DFT results

Compound; Symmetry; Case; Theory; Remark; Highest zone-center phonon frequency [cm⁻¹]; experiment
In2Ga3As5; I-4m2; -; DFT-PBEsol; without LO-TO splitting; 260; In0.4Ga0.6As (alloy, F-43m): highest zone-centre phonon 260 cm⁻¹ (far-infrared reflectivity)
cesium dichlorobromide; #166; -; DFT (r2SCAN); without LO-TO splitting; 270; -
Mg₃Zr₂; #166; under biaxial strain of +2% in the (0001) plane; DFT (r2SCAN); without LO-TO splitting; 248; -
CuAlSe2; Pm; at 0.5 GPa; rVV10; without LO-TO splitting; 354; -
SrNiAgGa; R3m; on the lattice of SrNiCuGa; MACE-MPA-0 (machine-learned potential); without LO-TO splitting; 208; -
Ba₂F₆Mg; #139; -; PBEsol+D3; without LO-TO splitting; 555; -
AlIn₂S₂Te₂; #8; -; DFT (r2SCAN); without LO-TO splitting; 308; -
Al₃As₅BGa; #160; -2.25% biaxial strain in (0001), no Poisson relaxation; DFT-PBEsol; without LO-TO splitting; 646; -
cinnabar-type cadmium telluride; -; under biaxial strain of +2.4% in the (10-10) plane; DFT (r2SCAN); without LO-TO splitting; 150; unstrained CdTe (F-43m): highest zone-centre phonon 141 cm⁻¹ (Raman scattering)
Al₅As₂Sb₃; #8; under biaxial strain of +2.25% in the (001) plane; DFT-PBEsol; without LO-TO splitting; 332; -
AuNb₄; #12; -; hybrid DFT (HSE06); without LO-TO splitting; 230; -
Cu₃RbSSe; #156; -; WC; without LO-TO splitting; 420; -
AlZn3; R-3m; -3% biaxial strain in the (0001) plane; PET-OMat-S (machine-learned potential); without LO-TO splitting; 240; -
C₃MoNb₂Ta₃; #156; -; DFT-PBEsol; without LO-TO splitting; 661; -
CoGaHfOs; #216; keeping the HfFeCoGa lattice; PET-OMat-S (machine-learned potential); without LO-TO splitting; 237; -
In₂O₆SnZn; #146; -; PBEsol+D3; without LO-TO splitting; 608; -
Ta3Nb3CN2; P3m1; -; PET-OMAD-S (machine-learned potential); without LO-TO splitting; 648; -
Co₂VZn; #123; -; hybrid DFT (HSE06); without LO-TO splitting; 284; -
Co₈Pd; #139; under biaxial strain of +2% in the (001) plane; DFT (r2SCAN); without LO-TO splitting; 256; -
delafossite CuAlO2; R-3m; +1.5% biaxial strain in the (10-10) plane; DFT (r2SCAN); without LO-TO splitting; 745; unstrained CuAlO2 (rhombohedral delafossite, R-3m): highest zone-centre phonon 767.2 cm⁻¹ (Raman spectroscopy)
CaF₆Mn; #148; -; SevenNet-l3i5 (machine-learned potential); without LO-TO splitting; 594; -
MgNbPt₂; #123; -; DFT (r2SCAN); without LO-TO splitting; 302; -
InGa5Bi6; P3m1; -2% biaxial strain in the (0001) plane; DFT-PBEsol; without LO-TO splitting; 182; -
barium pernitride; #15; keeping the RaN₂ lattice; DFT (r2SCAN); without LO-TO splitting; 1593; -